hexagonal GaN: calculated and measured properties

Debye temperature. Measurements give 600 K (298 K), 636 K (wurtzite, 0 K, from elastic constants, derived from measured elastic constants) and 653 K (single crystal, from elastic constants, average of measured single-crystal elastic constants). Calculations give 601.8 K with MACE-MPA-0 (machine-learned potential), 643.1 K with HSE, 643.4 K with PET-OMat-S (machine-learned potential), 616.4 K with GGA-PBEsol, 622.4 K with PET-MAD-S 1.6 (machine-learned potential), 616.9 K with AM05, 602.6 K with PET-OMAD-S (machine-learned potential), 636 K with r²SCAN, 595.2 K with MACE-MPA-0+D3(BJ) (machine-learned potential), 443 K with GFN1-xTB (tight binding), 624.9 K with LDA, 598 K with PBEsol+D3(BJ), 583.4 K with SevenNet-l3i5 (machine-learned potential) and 608.6 K with GGA-PBE.

Band gap. Experiment gives 3.4 eV (wurtzite, at Γ) and 3.36 eV (300 K, direct). Calculations give 2.05 eV with PBE+D3(BJ)+SOC, 2.35 eV with r2SCAN+rVV10, 1.83 eV with PBE+D3(BJ)-ATM, 3.92 eV with PBE0, 1.97 eV with LDA, 3.64 eV with PBEsol-1/2, on the r2SCAN structure, 3.61 eV with GW (G0W0@HSE06), 3.12 eV with mBJ, 2.94 eV with GW (G0W0@LDA), 2.91 eV with GW (G0W0@PBE), 1.90 eV with GGA-PBEsol, 2.35 eV with r2SCAN with spin-orbit coupling, on the r2SCAN structure, 1.92 eV with TM and 3.15 eV with GW (G0W0@PBEsol).

Lattice constant c. Experiment gives 5.184 Å (α) and 5.16 Å. Calculations give 5.244 Å with GGA-PBE, 5.205 Å with vdW-DF-cx, 5.176 Å with PBE0, 5.143 Å with LDA, 5.227 Å with rev-vdW-DF2, 5.28 Å with rVV10, 5.208 Å with PBE+D3, 5.238 Å with LAK, 5.178 Å with HSE, 5.184 Å with r²SCAN, 5.173 Å with r2SCAN+rVV10, 5.185 Å with GGA-PBEsol, 5.14 Å with HSE06+D3 and 5.303 Å with BLYP.

Cohesive energy. Measurements give 205.6 kcal/mol, or 4.458 eV per atom (atomization energy per formula unit) and 901 kJ/mol, or 4.67 eV per atom (heats of formation). Calculations give 4.47 eV/atom with r²SCAN, 4.63 eV/atom with r2SCAN+rVV10, 4.609 eV/atom with AFQMC on cohesion (with the RPA's size correction), 4.4 eV/atom with GGA-PBE, 4.61 eV/atom with AFQMC, on the r2SCAN structure, 4.38 eV/atom with RPA, on the r2SCAN structure, 4.7 eV/atom with diffusion Monte Carlo, on the r2SCAN structure, 4.38 eV/atom with the RPA on formation and cohesion (on r2SCAN's orbitals), 4.605 eV/atom with AFQMC and 4.71 eV/atom with diffusion Monte Carlo on cohesion (with LDA's fixed nodes).

Formation energy. In the lab it is -37.7 kcal/mol, or -0.817 eV/atom (formation enthalpy, N2 equilibrium pressure), -160 kJ/mol, or -0.81 eV/atom (formation enthalpy, 298 K, thermochemical tables) and -100 kJ/mol, or -0.54 eV/atom (formation enthalpy). Calculations give -0.578 eV/atom with optB88-vdW, -0.675 eV/atom with r2SCANh, -0.591 eV/atom with optB86b-vdW, -0.396 eV/atom with BEEF-vdW, -0.808 eV/atom with LDA, -0.653 eV/atom with r²SCAN, -0.515 eV/atom with revPBE+D3, -0.559 eV/atom with HSE, -0.606 eV/atom with OFR2, -0.506 eV/atom with SevenNet-l3i5 (machine-learned potential), -0.573 eV/atom with PBE0, -0.61 eV/atom with GGA-PBEsol, -0.46 eV/atom with GGA-PBE and -0.515 eV/atom with AM05.

Young's modulus. Measurements give 295 GPa (nanoindentation), 290 GPa, 294 GPa and 323 GPa (single crystal, 298 K). Calculations give 256 GPa with rVV10, 271 GPa with GGA-PBEsol, 287 GPa with r²SCAN, 260.1 GPa with GGA-PBE, 281.6 GPa with LDA, 293 GPa with PBE0, 251.1 GPa with MACE-MPA-0 (machine-learned potential), 291 GPa with HSE, 261 GPa with revPBE+D3, 263 GPa with optB86b-vdW, 270 GPa with MS2, 270.8 GPa with Stillinger-Weber (force field), 287 GPa with r2SCAN+rVV10 and 255.9 GPa with PBEsol+D3(BJ).